Calculated properties

YFe4Ge2 (space group P42/mnm), (210) surface plane by DFT (r2SCAN) → E_surf 1.83 J/m²
RbTbO2 (space group R-3m), (0001) surface plane by r2SCAN+rVV10 → E_surf 0.77 J/m²
HoFeO3 (space group Pnma) by r2SCAN+U → G 93 GPa, Young's modulus E 240 GPa
VNiRh2 (space group R-3m) by DFT (r2SCAN) → volume 12.8 A^3/atom
GaAl4Sb5 (space group Imm2) by a photovoltaic cell's simulation (drift-diffusion, with HSE06's gap and AMSET on r2SCAN's bands) → PCE under solar illumination 12.2 %, fill factor under solar illumination 77 %, Jsc/Pin under sunlight 226 mA/W, open-circuit photovoltage under sunlight 0.70 V
greenockite (CdS) by r2SCAN+rVV10 → volume 25.1 A^3/atom [experiment: volume 25.12 Å³/atom (diffraction)]
Y3GaN2 (space group P63/mmc) by DFT (r2SCAN) → computed band gap 0.00 eV
zircon GdVO4 by hybrid DFT (HSE06) → computed band gap 4.52 eV
Mg30NbVO32 (space group P4/mmm) by r2SCAN+DMFT at 600 K, paramagnetic → largest instantaneous local magnetic moment along one axis from DMFT 2.99 μ_B, maximum single-axis long-lived local moment of the paramagnetic phase from DMFT 2.92 μ_B, PM-phase electronic gap within DMFT 2.83 eV
α-Ga2O3 (space group R-3c) by G₀W₀@r2SCAN → lowest direct r2SCAN+G0W0 bandgap 5.51 eV, r2SCAN-based G0W0 direct–fundamental gap difference 0.27 eV [experiment: smallest direct gap 5.32 eV (corundum)]
Fe2Ni3 (space group C2/m) by DFT (r2SCAN) → net spin moment 1.59 μB/atom [experiment: Fe0.4Ni0.6 (alloy, Fm-3m): saturation moment per atom 1.5 μB (magnetisation)]
Ba3In4Bi4 (space group Immm) by HSE06 with spin-orbit coupling → Eg(HSE06) − Eg(HSE06+SOC) 0.00 eV
Li4ScF7 (space group P-1) by DFT (r2SCAN) → net spin moment 0.00 μB/atom
Cd3SiO5 (space group P4/nmm), (001) surface plane by DFT (r2SCAN) → E_surf 1.18 J/m²
half-Heusler ScPtSb (space group F-43m) by r2SCAN+rVV10 → G 62 GPa, Young's modulus E 159 GPa
Sr5Al9 (space group R-3m) by DFT (r2SCAN) → net spin moment 0.00 μB/atom